Simulation summary

Fe2Co2PdNi3 (Pmm2) was studied in PBEsol, where its average volume per atom equals 11.2 Å³/atom.

As measured, NbC (Fm-3m) has a volume of 11.16 Å³/atom (diffraction). NbC (P63/mmc) was studied in PET-OMAD-S (machine-learned potential), where its average volume per atom equals 10.9 Å³/atom.

Within rev-vdW-DF2, MoReTe4 (P-6m2) is found to have an average volume per atom of 25.5 Å³/atom.

Li4BiFe3O8 (R-3m) was studied in PBE+U, where its average volume per atom equals 10.5 Å³/atom.

When unstrained VO2 (P21/c) is measured, the volume is 9.79 Å³/atom (diffraction). Within SevenNet-0 (machine-learned potential), VO2 (I4/mmm) (+3% uniaxial strain along [001]) is found to have an average volume per atom of 24.8 Å³/atom.

PdCo2 (P-3m1) was studied in PBEsol, where its average volume per atom equals 12.0 Å³/atom.

RbAu4Ga6 (P-6m2) was studied in PBEsol, where its average volume per atom equals 19.1 Å³/atom.

SnSi5 (Imm2) (at 1 gigapascals) was studied in revTPSS (remark: doubtful: the gap is so narrow that the bands may be inverted), where its hole eff. mass (directional harmonic avg.) equals 0.199 m_0.